Computed values

| Crystal | Space group | System | experiment | Theory | Remark | Result |
|---|---|---|---|---|---|---|
| TaNi3GeSi3 | Pm | -0.75% biaxial strain in the (001) plane | - | PBEsol | - | cell volume per atom 13.1 Å³/atom |
| rock-salt LiCl | Fm-3m, #225 | - | volume 17.00 Å³/atom (diffraction) | PBEsol+SOC | - | cell volume per atom 16.3 Å³/atom |
| CoPtNi2Si4 | Pm | +2% uniaxial strain along [001] | - | r2SCAN | - | maximum first-shell Ni–neighbour separation r_max 2.814 Å; mean transverse normal strain -0.605 % |
| ordered LaSb0.25P0.75 | Pm-3m, #221 | - | - | PBE | - | cell volume per atom 29.7 Å³/atom |
| CrRuO3 | R3c, #161 | - | - | PBE | not the ground state | ρ_calc 6.578 g/cm^3; mean NN distance 1.972 Å; unit-cell parameter a 5.092 Å; lattice parameter c 13.56 Å; Ru-site bond length averaged over the 6 nearest neighbours 2.060 Å |
| Mn2OS | R-3m, #166 | ferromagnetic | - | PBEsol | - | net spin moment 2.04 Bohr magnetons per atom |
| ZnReS4 | P2/m, #10 | same cell size and shape as CrReS4 | - | PBE | - | theoretical energy band gap 0.00 eV |
| PbSi5C6 | P31m, #157 | - | - | GFN1-xTB (tight binding) | - | elastic stiffness c13 75.23 GPa; elastic stiffness c33 423.3 GPa; elastic stiffness c44 93.87 GPa; Poisson's ratio (Voigt–Reuss–Hill average) 0.240; isotropic aggregate VP 8.424 km/s; isotropic aggregate VS 4.929 km/s |
| Mo2Se3Te | P-6m2 | P3m1 order with 15% unlike pairs | Mo2Se3Te (alloy, P63/mmc): optical gap 1.42 eV (1 layer, photoluminescence peak) | HSE06 | - | theoretical energy band gap 0.70 eV |
| In2NSb | R3m, #160 | [11-20] axis strained by +1.5%, remaining dimensions unchanged | - | PBE | doubtful | average band velocity magnitude at EF 4.835 10⁵ m/s |
| CoAg | P-6m2, #187 | ε_[11-20] = -2%, uniaxial | - | PBE | - | mean transverse normal strain 0.639 % |
| BiNbSi2 | P63mc | - | - | PBE+D3(BJ) | - | DOS within ~0.2 eV of EF 0.562 states/eV per atom |
| NiIn2TiO6 | P-6m2 | - | - | PET-OMat-S (machine-learned potential) | - | softest optical mode frequency at q = 0 (negative if unstable) -36.53 cm⁻¹ |
| Ta4CN3 | P-3m1, #164 | - | - | LDA | doubtful: it includes the strain energy of another functional's geometry | E_form -1.16 eV per atom |
| Cu2CN2 | I4/mmm, #139 | -0.75% equibiaxial strain in (100) | - | GW (G₀W₀@PBE) | - | theoretical energy band gap 0.98 eV |
| ordered In0.5Ga0.5Sb | Cm, #8 | - | - | PET-MAD-S 1.6 (machine-learned potential) | - | cell volume per atom 31.8 Å³/atom |
| Cr3GeO8 | Pmmm, #47 | - | - | MS2 | - | DOS within ~0.4 eV of EF 0.228 states/eV per atom; spin polarization near the Fermi level 99.86 %; largest single-site spin moment (m_max) 2.232 μB |
| orthorhombic perovskite KNbO3 | - | [001]–[010] shear strain: +3% | - | GW (G₀W₀@PBE) | - | theoretical energy band gap 3.36 eV |
| Ag2CuPb | Pmn21, #31 | - | - | r2SCAN | - | ρ_calc 10.81 g/cm^3; mean NN distance 2.821 Å; unit-cell parameter a 4.618 Å; lattice parameter c 5.981 Å; Pb-site bond length averaged over the 12 nearest neighbours 3.029 Å |
| Zr2CSn MAX phase | P63/mmc | +1.6% uniaxial strain along [11-20], other dimensions held | - | PET-MAD-S 1.6 (machine-learned potential) | - | E(ε) − E(0) 2.918 meV per atom; uniaxial stress (tension positive) 3.217 GPa |
| Cd2As2O7 | C2/m, #12 | same cell size and shape as Zn2As2O7 | - | r2SCAN | - | hole conductivity effective mass (directional harmonic mean) 1.501 m₀ |
| Ti | Im-3m | - | - | PBE | - | DOS within ~0.2 eV of EF 2.299 states/eV per atom; average band velocity magnitude at EF 2.907 10⁵ m/s |
| ZnSnO2 | P4mm | - | - | GW (G₀W₀@PBE) | - | theoretical energy band gap 2.40 eV |
| SnI2 | - | sheet | - | MS2 | - | conduction band minimum below the vacuum level 3.77 eV |